Formula	Symmetry	Case	Method	Remark	Calculated bandgap energy [eV]	experimental value
tetragonal ordered CuGa₁.₅Al₁.₅	P4̄m2	-	WC	-	0.00	-
rhombohedral MgGeN₂	R3̄m	-0.8% uniaxial strain along [0001]	HSEsol	-	3.46	MgGeN2 (Pna21): band gap = 4.28 eV (film, optical transmittance)
PdTaNbS₆	-	atomically thin sheet, +4% biaxial strain in its plane	PBEsol	-	0.00	-
orthorhombic Nb₂MnSi₆	C222	-	LDA	-	0.00	-
monoclinic Pb₂ZrSnO₆	Cm	-	HSE06	-	3.54	-
NbPt3S6Se2	P2/m	-2% biaxial strain in the (100) plane	PBE+D3(BJ)	-	0.00	-
cubic BaZrO₃	Pm3̄m	-	HSE06@PBE	-	5.05	band gap = 4.74 eV (cubic perovskite, UV-visible transmittance)
TiNI	-	sheet, +4% uniaxial strain along a shortest lattice vector	PBEsol	-	0.00	-
hexagonal WMoSe₂Te₂	P6̄m2	+2.4% biaxial strain in the (0001) plane, other dimensions held	GW (G₀W₀@PBE)	doubtful: the step to a band edge, which was taken from another method's bands, may not hold here	0.71	-
tetragonal SiZrO₄	I4̄m2	-3.6% biaxial strain in the (001) plane, other dimensions held	PBE	-	3.37	unstrained SiZrO4 (body-centred tetragonal, I41/amd): band gap = 6.5 eV (approximate)
stannite Cu₂MnSnSe₄	-	on the lattice of Cu2HgSnSe4	LDA	-	0.00	unstrained Cu2MnSnSe4 (kesterite, I-4): band gap = 0.88 eV (direct)
CdI2-type HfSe₂	-	+1.6% biaxial strain in the (0001) plane, other dimensions held	B3PW91	-	1.52	unstrained HfSe2 (P-3m1): band gap = 1.1 eV
orthorhombic ordered Si₀.₁Ge₀.₉	Imm2	-	PBEsol	-	0.21	-
BeO	P42/mnm	-1% biaxial strain in the (001) plane	HSE06@PBE	-	9.17	unstrained BeO (wurtzite, P63mc): band gap = 10.59 eV
tetragonal ZrOS	P4/nmm	+0.75% biaxial strain in the (001) plane	GW (G₀W₀@PBE)	-	1.70	-
half-Heusler NbCoSb	F-43m	+0.8% biaxial strain in the (001) plane	r2SCAN	-	0.00	-
tetragonal Co₄NiAl₅	P4/m	-3.6% biaxial strain in the (001) plane	TPSS	-	0.00	-
Mg₂ZnCl₆	-	atomically thin sheet	LDA	-	4.51	-
GeSn5N8	F-43m	-	PBEsol	-	0.37	-
tetragonal Ca₂SbTaO₆	I4/m	-	PBEsol	-	1.81	-
hexagonal GaN	P6̄m2	-	HSE06@PBE	-	2.59	GaN (P63mc): band gap = 3.44 eV (direct)
TlBiI4	Cmmm	-	r2SCAN	-	1.08	-
tetragonal PtNi₃Ge₄	P4/mmm	at 15 GPa	PBEsol	-	0.00	-
In3AlP3As	P3m1	+1.5% uniaxial strain along [0001], other dimensions held	LDA	-	0.25	-